Computed values

Crystal  Symmetry  System  Method  Calculated band gap E<sub>g</sub> [eV]  experiment
Ru<sub>2</sub>YSiP  I4mm  in the unit cell of YFe<sub>2</sub>SiP  TM  0.00  -
Mg3O2Se  Cc  -  PBE0  3.56  -
HfGa2Al3  P-4m2  -  HSE06  0.00  -
ordered Cd<sub>0.25</sub>Zn<sub>0.75</sub>WO<sub>4</sub>  P2  -  mBEEF  3.21  -
ordered Mg<sub>0.5</sub>Zn<sub>0.5</sub>O  P4/mmm  +3% uniaxial deformation along [110], cell otherwise fixed  r2SCAN  2.08  Mg0.5Zn0.5O (alloy, P63mc): band gap 4.5 eV (film)
Hf4S5Te3  Pm  -0.8% uniaxial strain along [100]  rVV10  0.00  -
MoTa<sub>5</sub>N<sub>6</sub>  Imm2  -  HSE06  0.00  -
rhombohedral LAO  -  -  SCAN+rVV10  4.43  band gap 5.6 eV (perovskite)
ordered Ga<sub>0.5</sub>Al<sub>0.5</sub>N  R-3m  at a pressure of 8 GPa  r2SCAN-L  2.91  -
PtRhFeV  Pmmm  uniaxial strain ∥ [001]: +1%  PBEsol+DMFT  0.00  -
VTiGe  I4/mmm  uniaxial strain ∥ [100]: -0.5%  OFR2  0.00  -
Ag2Ga2GeO6  C2/m  at 3 GPa  HSE06  2.51  -
ordered Si<sub>0.5</sub>Ge<sub>0.5</sub>O<sub>2</sub>  P2/c  -  HSE06  5.50  -
strontium gallate  C2  in the unit cell of SrAl<sub>2</sub>O<sub>4</sub>  HSE06  4.92  unstrained SrGa2O4 (phase not stated): optical gap 4.7 eV (optical absorption)
rubidium tetrafluoroaluminate  P4/mmm  -  DD-PBE0  13.14  -
WO2  Fm-3m  -  LDA  0.00  -
GaSiO<sub>3</sub>  P-31m  -  LDA  3.79  -
ordered Cd<sub>0.2</sub>Zn<sub>0.8</sub>Te  Imm2  -  HSE06  2.03  -
Ga4AsSb3  Pmm2  -  HSE06  0.69  GaAs0.25Sb0.75 (alloy, F-43m): band gap 0.68 eV (polycrystal, 300 K, optical)
Al<sub>2</sub>NP  P3m1  (0001)-plane biaxial strain: +1%  PBEsol  0.00  -
AgAl<sub>2</sub>Sc<sub>3</sub>Se<sub>8</sub>  R3m  -  DD-RSH-CAM+SOC  1.18  -
InAuCs<sub>2</sub>H<sub>6</sub>  Cm  -  rMS-RPBEl  4.07  -
MoNbN  P4/nmm  -  HSE06  0.00  -
ordered Sc<sub>0.5</sub>Ga<sub>0.25</sub>Al<sub>0.25</sub>N  P4/mmm  -  M08-HX  4.72  -